Calculated properties

- cubic ScBa$_2$SbO$_6$ (space group Fm$\bar{3}$m, #225), (001) plane strained biaxially by +2.25%: r²SCAN D$_{calc}$ 6.228 g/cm3, ⟨d$_{NN}$⟩ 2.198 Å, shortest O–X distance (X in the first shell) 1.984 Å, first-shell O bond distance (max.) 2.175 Å, out-of-plane strain normal to (001) -1.348 %; vs lab value: unstrained ScBa2SbO6 (tetragonal): density = 6.54 g/cm³
- rhombohedral CuPd (space group R$\bar{3}$m, #166), lattice fixed to that of PdAg: vdW-DF-cx mean density of states in a window of roughly ±0.2 eV centred on E$_F$ 0.547 states/eV per atom, avg. Fermi velocity v$_F$ 5.863 10⁵ m/s
- Y2IrIn (space group P4/mmm): GGA-PBEsol product of resistivity and electron mean free path in the ab plane 13.62 10⁻¹⁶ Ω m², product of resistivity and electron mean free path along the c direction 23.41 10⁻¹⁶ Ω m², Poisson's ratio (Hill) 0.353, isotropic aggregate V$_P$ 3.656 km/s, S-wave velocity of the polycrystalline material 1.743 km/s, θ$_D$^el 206.2 K
- CaF2 (space group Fm-3m), +1.12% shear strain between [110] and [001]: GGA-PBEsol (remark: without LO-TO splitting) top zone-centre optical mode 320 cm^-1; vs lab value: unstrained CaF2 (fluorite, Fm-3m): highest zone-centre phonon = 320 cm⁻¹ (Raman spectroscopy)
- trigonal NiSrSeO$_6$ (space group P312, #149): HSE bulk modulus B$_0$ 124 GPa
- monoclinic Al$_3$Ag$_2$LiO$_6$ (space group C2/m, #12): DSH calculated E$_g$ 4.4 eV
- tetragonal Mg$_3$CaSr$_2$ (space group P4/mmm, #123): HSE12 mean density of states in a window of roughly ±0.2 eV centred on E$_F$ 0.669 states/eV per atom
- Cs3H2F (space group Immm), at 1.5 GPa: MACE-MPA-0 (machine-learned potential) atomic volume 28 Å3/atom
- rhombohedral Zn$_3$Cd$_4$Se$_7$ (space group R3m, #160): GGA-PBEsol elastic constant C$_{13}$ 38.71 GPa, elastic constant C$_{33}$ 99.86 GPa, elastic constant C$_{44}$ 16.41 GPa, Poisson's ratio (Hill) 0.346, isotropic aggregate V$_P$ 3.829 km/s, S-wave velocity of the polycrystalline material 1.857 km/s
- α-MoTe$_2$, uniaxially strained by +0.75% along [1$\bar{1}$00]: HSE12s calculated E$_g$^dir 1.259 eV; vs lab value: MoTe2 (P63/mmc): smallest direct gap = 1.06 eV (roughly, as the A exciton's energy, at an unstated temperature, by spectroscopic ellipsometry, on exfoliated multilayer flakes)
- monoclinic AcSr$_2$NaTe$_2$Se$_2$ (space group P2/m, #10), uniaxially strained by +3% along [010]: DD-r2SCANH calculated E$_g$^dir 2.640 eV
- orthorhombic AlLuMgO$_4$ (space group Imma, #74), +2% strain along [010], no Poisson relaxation: GGA-PBEsol (remark: without LO-TO splitting) top zone-centre optical mode 647 cm^-1